Task: estimate the hybrid DFT (HSE06) result for the Ga_Ta defect in ferroelectric LiTaO₃ in R3c (12.5% Ga doping).
Answer: computed width of the largest electronic gap close to E_F 2.949 eV, computed energy separation between the highest filled and lowest empty states 1.540 eV, total magnetic moment per cell 2 μB and maximum local spin moment 0.592 μB
In experiments on undoped LiTaO3 (R3c), the band gap is 4.71 eV (UV absorption edge).

Task: estimate the hybrid DFT (HSE06) result for CsKZnSn in P2₁/m (remark: doubtful: the cell may not be fully relaxed).
Answer: computed width of the largest electronic gap close to E_F 0.556 eV and computed energy separation between the highest filled and lowest empty states 0.556 eV

Q: What does hybrid DFT (HSE06) give for hexagonal LaBr₃?
A: The computed width of the largest electronic gap close to E_F is 4.638 eV and the computed energy separation between the highest filled and lowest empty states is 4.638 eV.
As measured, it has a band gap of 5.9 eV.

Q: What does DFT (PBEsol) give for the Vac_Mn× defect in SrCaMnSe₃ in Cmcm (36-atom supercell) (remark: not the ground state)?
A: The computed width of the largest electronic gap close to E_F is 0.505 eV and the computed energy separation between the highest filled and lowest empty states is 0.000 eV.

Q: What does hybrid DFT (HSE06) give for Mo substituting for W in WO3 in Pbcm (1 in 8)?
A: The computed width of the largest electronic gap close to E_F is 2.640 eV and the computed energy separation between the highest filled and lowest empty states is 2.640 eV.
Experimentally, undoped WO3 (P21/c) has a band gap of 2.75 eV (crystalline).

Q: What does MS-PBEl give for NiCl₂ in P6₃mc?
A: The computed width of the largest electronic gap close to E_F is 2.087 eV and the computed energy separation between the highest filled and lowest empty states is 2.087 eV.
Experimentally, NiCl2 (R-3m) has a band gap of 4.7 eV (single crystal, 100 K, photoconductivity).

Q: What does hybrid DFT (HSE06) give for In2Ga5Sb7 in P1?
A: The computed width of the largest electronic gap close to E_F is 0.635 eV and the computed energy separation between the highest filled and lowest empty states is 0.635 eV.

Q: What does hybrid DFT (HSE06) give for the Ga_Nb defect in scheelite LaNbO₄ (site fraction 1/8) (remark: doubtful: the run may have ended in a false, metastable or unconverged electronic or spin state)?
A: The computed width of the largest electronic gap close to E_F is 4.336 eV and the computed energy separation between the highest filled and lowest empty states is 0.000 eV.
As measured, undoped LaNbO4 (monoclinic fergusonite, C2/c) has a band gap of 4.35 eV (powder, UV-vis diffuse reflectance).

Q: What does HISS give for the Ag_Al defect in 3R-CuAlO₂ (site fraction 1/16)?
A: The computed width of the largest electronic gap close to E_F is 2.759 eV, the total magnetic moment per cell is 2 μB and the maximum local spin moment is 0.859 μB.

Q: What does hybrid DFT (HSE06) give for BaAlBO3F2 in P63/m?
A: The computed width of the largest electronic gap close to E_F is 8.302 eV and the computed energy separation between the highest filled and lowest empty states is 8.302 eV.
Measurements on BaAlBO3F2 (P-62c) find an optical gap of 7.52 eV (UV absorption edge).

Task: estimate the WC result for the Vac_S× defect in K₂MoO₃S in C2/m (28-atom supercell) (remark: doubtful).
Answer: computed width of the largest electronic gap close to E_F 1.948 eV

Task: estimate the r2SCAN+D3(BJ) result for Si substituting for Al (next to 1 Al and 3 Te) in GaAl2Te3 in C2/m (1 in 12).
Answer: computed width of the largest electronic gap close to E_F 1.497 eV and computed energy separation between the highest filled and lowest empty states 0.000 eV